compound & space group & system & experimental value & method & remark & formation energy [eV/atom] \\
\hline
Pb2RuNbO6 & P4/mmm & - & - & PW91 & doubtful: it includes the strain energy of another functional's geometry & -1.66 \\
NbTaV2Si4 & Pmm2 & - & - & DFT-r2SCAN & doubtful: it includes the strain energy of another functional's geometry & -0.28 \\
ordered Sn0.5Ge0.5 & No. 194 & - & - & DFT-PBEsol & - & 0.15 \\
LiAlTe2 & No. 160 & - & - & DFT-r2SCAN & - & -0.75 \\
IrMn & Pm-3m & - & - & MACE-MPA-0 (machine-learned potential) & - & -0.21 \\
YGa3Al4N8 & Cm & - & - & DFT (LDA) & doubtful: it includes the strain energy of another functional's geometry & -1.32 \\
ordered Hf0.5Zr0.5C & No. 74 & - & - & PET-MAD-S 1.6 (machine-learned potential) & - & -1.09 \\
RuC2 & Pmmn & - & - & MS2 & doubtful: it includes the strain energy of another functional's geometry & 0.56 \\
SrSnSe2 & Imma & - & - & PET-MAD-S 1.6 (machine-learned potential) & - & -1.38 \\
Fe3Mn2Ni7 & No. 47 & - & - & DFT-PBE & - & -0.03 \\
Hf3VS8 & - & sheet & - & PET-OMat-S (machine-learned potential) & - & -1.35 \\
Zn2TiMnO6 & No. 123 & - & - & DFT (LDA) & not the ground state & -1.77 \\
ordered Ga0.5Al0.5Sb & No. 156 & - & - & WC & - & -0.12 \\
LaYLuScO6 & No. 146 & - & - & DFT-PBE & - & -3.43 \\
rock-salt RbCl & - & - & formation enthalpy = -430.5 kJ/mol (298 K, thermochemical table) & PBE+D3(BJ) & - & -2.14 \\
TlGaSeTe & No. 156 & - & - & PBE+D3(BJ) & - & -0.20 \\
Zr4GeAs7 & Pm & - & - & DFT-r2SCAN & - & -0.95 \\
LiGd2ZnIn2 & No. 187 & - & - & DFT-PBE & - & -0.39 \\
W6RhPt & P4/mmm & - & - & DFT-PBE & doubtful: it includes the strain energy of another functional's geometry & 0.07 \\
ordered W0.5Mo0.5S2 & - & sheet & - & PW91 & - & -0.88 \\
B6Sb & No. 166 & - & - & PET-OMAD-S (machine-learned potential) & - & 0.01 \\
ZnSnS2 & P4mm & - & - & DFT-PBEsol & doubtful: it includes the strain energy of another functional's geometry & -0.35 \\
Cs2AuTlI6 & No. 123 & - & - & PET-OMat-S (machine-learned potential) & - & -0.89 \\
In2CTe & No. 166 & - & - & RPBE & doubtful: it includes the strain energy of another functional's geometry & 0.67 \\
PbFe2SnO6 & No. 225 & - & - & DFT-PBE & doubtful: it includes the strain energy of another functional's geometry & -1.08 \\
PtSnWTe6 & No. 156 & - & - & rev-vdW-DF2 & - & -0.04 \\
Al3PAs2 & No. 36 & - & - & optB86b-vdW & doubtful: it includes the strain energy of another functional's geometry & -0.54 \\
Os6GeAs & No. 166 & - & - & PET-OMat-S (machine-learned potential) & - & 0.59 \\
Ni4MgGe & P-6m2 & - & - & WC & - & -0.16 \\
ordered CdSe0.5Te0.5 & No. 38 & - & - & DFT-PBEsol & doubtful: it includes the strain energy of another functional's geometry & -0.31 \\
Ta7Co6B8 & No. 175 & - & - & DFT-PBE & - & -0.63 \\
In2BN2As & No. 44 & - & - & SCAN & doubtful: it includes the strain energy of another functional's geometry & -0.16 \\